Simulation summary

According to r2SCAN, Ga2Pd8Ge(0 0 1) surface in Immm (film thickness 11.4 Å) has a γ_surf of 1.5 J m-2.
According to r2SCAN+D3(BJ)+SOC, PtSe4 in P21/c (remark: doubtful: it includes the strain energy of another functional's geometry) has a formation energy per atom of -0.2 eV/atom.
According to rVV10, arsenic at the tellurium position (As_Te) (site 1 of 4) in Al3InTe4 in P6_3mc (1/24 substitution) (remark: doubtful: the moment doesn't fit the electron count, so bands are partly filled on this k-mesh) has a total magnetization of the cell of 0.556 μ_B and a largest single-site spin moment (m_max) of 0.067 μ_B.
At the MS-PBEl level, V7Ge in Pm-3 shows a density of states within about 0.4 eV of the Fermi energy of 1.018 states/eV per atom.
At the HSE06 level, a neutral N interstitial in Al5N4P in I-4m2 (50-atom cell, from the pure elements) (remark: doubtful: it includes the strain energy of another functional's geometry) shows a defect formation enthalpy ΔH_f of 0.1 eV.
According to PBEsol, a neutral Nb-on-Mo antisite in TiMo2NbC4 in P-1 (32-atom cell) has a density of states within about 0.4 eV of the Fermi energy of 0.327 states/eV per atom.
At the BEEF-vdW level, the (11-20) surface of CaAuAs in P-6m2 (15.2 Å film) shows a density of states within about 0.2 eV of the Fermi energy of 0.264 states/eV per atom.
According to PET-MAD-S 1.6 (machine-learned potential), Al3InP3As(0 1 0) surface in Cm (film thickness 6.0 Å) has a γ_surf of 0.9 J m-2.
According to GW (G₀W₀@r2SCAN), boron at the nitrogen position (B_N) (site 2 of 2) in silver(I) tricyanomethanide in Ima2 (5.56% B-doped) has a calculated E_LUMO − E_HOMO of 2.795 eV.
At the TM level, theta-tantalum(III) nitride shows a V/N of 11 A^3/atom. Experiment gives TaN (P-6m2) a volume of 10.78 Å³/atom (diffraction).
According to HSE06, lead at the molybdenum position (Pb_Mo) (next to 3 Mo, 1 Ti and 12 V) in Mo3V8Ti in P3m1 (1/9 substitution) has a density of states within about 0.4 eV of the Fermi energy of 0.571 states/eV per atom.
At the PBEsol level, a thin (001)-oriented layer of BiPdMg4 (≈10-Å-thick layer, indices in the ordered crystal's lattice basis) shows a calculated band-gap energy of 0.0 eV.
At the r2SCAN+D4 level, Al6Ag in I4/mmm shows a density of states within about 0.2 eV of the Fermi energy of 0.324 states/eV per atom.
At the WC level, the (001) surface of Cu2Ge in P4/nmm (11.9 Å film) (remark: doubtful: it includes the strain energy of another functional's geometry) shows a γ_surf of 1.1 J m-2.
At the MACE-MPA-0 (machine-learned potential) level, a neutral H interstitial in Tl2HgSiTe4 in I-42m (32-atom cell, from the pure elements) shows a defect formation enthalpy ΔH_f of 0.4 eV.
At the r2SCAN+SOC level, RuYSb2(1 0 1) surface in P4/nmm (film thickness 11.8 Å) shows a vacuum work function of 4.4 eV.
According to r2SCAN, indium at the gold position (In_Au) in AuPd2Pt in C2/m (1/9 substitution) has a substitution energy E_sub of -1.4 eV.
At the MS0 level, CdMg2S2Se(0 1 0) surface in Cmc2_1 (film thickness 7.1 Å) shows a CBM depth below vacuum of 3.3 eV.
At the r2SCAN level, PdCs2H6 in Fm-3m shows a formation energy per atom of -0.3 eV/atom.
According to HSE06, Rh2B(0 0 1) surface in Pnnm (film thickness 6.3 Å) has a calculated band-gap energy of 0.0 eV.
According to HSE06, NiYF5(1 0 0) surface in C2/c (film thickness 8.1 Å) (remark: not the ground state) has a CBM depth below vacuum of 3.7 eV.
According to HSEsol, a nanosheet of CaGe2As2 in R-3m (2L) has an ionization energy of 4.0 eV.
At the r2SCAN level, Ge4Sn in C2/m shows an average distance between Sn and its 4 nearest neighbours of 2.663 Å.
At the mBEEF level, CdGeTeO6 in P312 shows an effective mass of electrons of 0.29 m_e.